{"compound": "Ca3SnBr8", "space_group": "R-3m", "method": "HSE06", "theoretical E_g (direct) [eV]": 3.27, "theoretical band gap with SOC [eV]": 2.99, "theoretical min. direct gap (incl. SOC) [eV]": 3.19}
{"compound": "CuLa₃SiSe₇", "space_group": "P6₃, No. 173", "method": "HSE06", "theoretical E_g (direct) [eV]": 2.50, "theoretical band gap with SOC [eV]": 2.19}
{"compound": "C₁₆H₁₃F₆N₅O", "space_group": "P1, No. 1", "method": "HSE06", "theoretical E_g (direct) [eV]": 5.14, "theoretical band gap with SOC [eV]": 4.88}
{"compound": "PbSnCl₆ (lead tin chloride)", "space_group": "R3̄, No. 148", "method": "HSE06", "theoretical E_g (direct) [eV]": 3.74, "theoretical band gap with SOC [eV]": 3.44, "theoretical min. direct gap (incl. SOC) [eV]": 3.62}
{"compound": "Na₂CaPbCl₆ (sodium calcium lead chloride)", "space_group": "R3, No. 146", "method": "HSE06", "theoretical E_g (direct) [eV]": 5.34, "theoretical band gap with SOC [eV]": 4.62, "theoretical min. direct gap (incl. SOC) [eV]": 4.62}
{"compound": "layered hexagonal MoMgN₂", "method": "HSE06", "theoretical E_g (direct) [eV]": 2.38, "theoretical band gap with SOC [eV]": 1.24}
{"compound": "HgAgBrF₂", "space_group": "P2₁/m, No. 11", "method": "r2SCAN+rVV10", "theoretical E_g (direct) [eV]": 0.80, "theoretical band gap with SOC [eV]": 0.63}
{"compound": "TaS₂Br", "space_group": "Cmcm, No. 63", "method": "r2SCAN+rVV10", "theoretical E_g (direct) [eV]": 0.63, "theoretical band gap with SOC [eV]": 0.62}
{"compound": "BaCa₂PtO₅ (barium calcium platinum oxide)", "space_group": "Immm, No. 71", "method": "r2SCAN", "theoretical E_g (direct) [eV]": 1.11, "theoretical band gap with SOC [eV]": 0.27}
{"compound": "Rb₂AlBr₅ (rubidium aluminum bromide)", "space_group": "I4mm, No. 107", "method": "r2SCAN+rVV10", "theoretical E_g (direct) [eV]": 3.75}
{"compound": "Cs2PtCl3F", "space_group": "Amm2", "method": "HSE06", "theoretical E_g (direct) [eV]": 3.72, "theoretical band gap with SOC [eV]": 3.48, "theoretical min. direct gap (incl. SOC) [eV]": 3.48}
{"compound": "RbCdCO₃F", "space_group": "P6̄c2, No. 188", "method": "HSE06", "theoretical E_g (direct) [eV]": 5.00, "theoretical band gap with SOC [eV]": 5.00, "experiment": "band gap = 5.05 eV (powder, 295 K, UV-vis diffuse reflectance)"}
{"compound": "Ni2GeF8", "space_group": "C2/m", "method": "HSE06", "theoretical E_g (direct) [eV]": 6.11}
{"compound": "ZnTa2O6", "space_group": "P321", "method": "HSE06", "theoretical E_g (direct) [eV]": 4.94, "theoretical band gap with SOC [eV]": 4.78, "theoretical min. direct gap (incl. SOC) [eV]": 4.91, "experiment": "ZnTa2O6 (Pbcn): band gap = 4.36 eV"}
{"compound": "Ba₂SnS₄ (barium tin sulfide)", "space_group": "P2₁/c, No. 14", "method": "HSE06", "theoretical E_g (direct) [eV]": 3.03, "theoretical band gap with SOC [eV]": 3.01, "theoretical min. direct gap (incl. SOC) [eV]": 3.01}
{"compound": "SeS", "space_group": "P1, No. 1", "method": "HSE06", "theoretical E_g (direct) [eV]": 2.47, "theoretical band gap with SOC [eV]": 2.19}
{"compound": "Ba4SiI4", "space_group": "C2/m", "method": "HSE06", "theoretical E_g (direct) [eV]": 0.81, "theoretical band gap with SOC [eV]": 0.78, "theoretical min. direct gap (incl. SOC) [eV]": 0.81}
{"compound": "Rb₂Y₂NpS₆ (rubidium yttrium neptunium sulfide)", "space_group": "C2/m, No. 12", "method": "HSE06", "theoretical E_g (direct) [eV]": 3.04}
{"compound": "TlZn4Sb3O12", "space_group": "R3", "method": "HSE06", "theoretical E_g (direct) [eV]": 3.99, "theoretical band gap with SOC [eV]": 3.30, "theoretical min. direct gap (incl. SOC) [eV]": 3.98}
{"compound": "TlKTeF₆", "space_group": "P3̄1c, No. 163", "method": "r2SCAN", "theoretical E_g (direct) [eV]": 4.09, "theoretical band gap with SOC [eV]": 3.55}
{"compound": "NaCu₃Te₂ (sodium copper telluride)", "space_group": "R3̄m, No. 166", "method": "HSE06", "theoretical E_g (direct) [eV]": 1.04, "theoretical band gap with SOC [eV]": 0.77, "theoretical min. direct gap (incl. SOC) [eV]": 0.77}
{"compound": "Sr2Sc2(B2O5)(BO3)2", "space_group": "P-1", "method": "GW (G0W0 from r2SCAN)", "theoretical E_g (direct) [eV]": 7.97, "QP renormalization factor Z_VBM": 0.79, "QP renormalization factor Z_CBM": 0.80, "theoretical band gap with SOC [eV]": 7.93, "theoretical min. direct gap (incl. SOC) [eV]": 7.97}
{"compound": "C₉H₁₄GdN₃O₁₀", "space_group": "P1̄, No. 2", "method": "HSE06", "theoretical E_g (direct) [eV]": 6.35}
{"compound": "Cu2HgI4", "space_group": "P-42m", "method": "r2SCAN+rVV10", "theoretical E_g (direct) [eV]": 0.66, "theoretical band gap with SOC [eV]": 0.47, "experiment": "Cu2HgI4 (I-42m): band gap = 1.96 eV (film, optical measurement)"}